Simulation summary

Calculations on VS2 (No. 136) with GGA-PBEsol yield a volume per atom of 17 Å^3/atom.

Calculations on SrAl2HfO6 (No. 44) (+2% (100) biaxial strain) with PET-OMat-S (machine-learned potential) yield a volume per atom of 11 Å^3/atom.

With CHGNet 0.3.0 (machine-learned potential), we obtain for Ba2LuNbO6 (No. 123) (P4/mmm ordered phase, 33% dissimilar pairs) a volume per atom of 15 Å^3/atom.

Measurements on unstrained Al2Cu (I4/mcm) find a volume of 14.96 Å³/atom (diffraction). Calculations on Al2Cu (No. 12) (+1% (001) biaxial strain) with GGA-PBE yield a volume per atom of 15 Å^3/atom.

Calculations on Sn4Ge3Si5 (No. 8) (-1% (010) biaxial strain) with PET-OMAD-S (machine-learned potential) yield a volume per atom of 27 Å^3/atom.

With PET-OMAD-S (machine-learned potential), we obtain for Si3P4 (P63/m) a volume per atom of 21 Å^3/atom.

With MACE-MPA-0 (machine-learned potential), we obtain for ordered In0.5Ga0.5As (No. 156) a volume per atom of 27 Å^3/atom.

Calculations on B2NAs (C2/m) (-3% biaxial strain in the (001) plane) with rVV10 yield a volume per atom of 11 Å^3/atom.

Calculations on GaAl5As6 (Pmm2) with GGA-PBEsol yield a volume per atom of 23 Å^3/atom.

Calculations on Al2PAs (R3m) (+3% uniaxial strain along [0001]) with GGA-PBE yield a volume per atom of 23 Å^3/atom.

Calculations on Ti2NbVO8 (No. 71) (-0.8% (010) biaxial strain) with PET-OMat-S (machine-learned potential) yield a volume per atom of 11 Å^3/atom.

When unstrained KTaO3 (Pm-3m) is measured, the volume is 12.69 Å³/atom (298 K, diffraction). Calculations on KTaO3 (No. 221) (-1% (001) biaxial strain) with SevenNet-l3i5 (machine-learned potential) yield a volume per atom of 13 Å^3/atom.

Calculations on Li2HfWO6 (R3) (+2.4% uniaxial strain along [0001]) with SevenNet-0 (machine-learned potential) yield a volume per atom of 11 Å^3/atom.

With r²SCAN, we obtain for KNaO (F-43m) a volume per atom of 18 Å^3/atom.

With rev-vdW-DF2, we obtain for As4SeO (No. 7) (pressure: 4 GPa) a volume per atom of 19 Å^3/atom.

With GGA-PBEsol, we obtain for Pd4Au3Ag2Sn3 (No. 164) a volume per atom of 17 Å^3/atom.

Calculations on NaSnSb (No. 129) with GGA-PBE yield a volume per atom of 34 Å^3/atom.

Calculations on NiAg2Cu4 (I4mm) (-3% biaxial strain in the (001) plane) with vdW-DF-C09 yield a volume per atom of 13 Å^3/atom.

With r²SCAN, we obtain for 2H-Si0.5Ge0.5 a volume per atom of 21 Å^3/atom.

Experiment gives unstrained Ti (P63/mmc) a volume of 17.66 Å³/atom (diffraction). With GGA-PBE, we obtain for alpha-Ti (No. 194) (-2.4% (0001) biaxial strain) a volume per atom of 17 Å^3/atom.

Calculations on W3Mo5N8 (Cm) with GGA-PBEsol yield a volume per atom of 10 Å^3/atom.

Calculations on ScInGa2Se6 (No. 164) with GGA-PBE yield a volume per atom of 26 Å^3/atom.

With GGA-PBEsol, we obtain for BaPbCuO3 (Imm2) (at 2.5 GPa) a volume per atom of 16 Å^3/atom.

Calculations on SnSi5C6 (P3m1) (-2.4% biaxial strain in the (10-10) plane) with MACE-MPA-0 (machine-learned potential) yield a volume per atom of 11 Å^3/atom.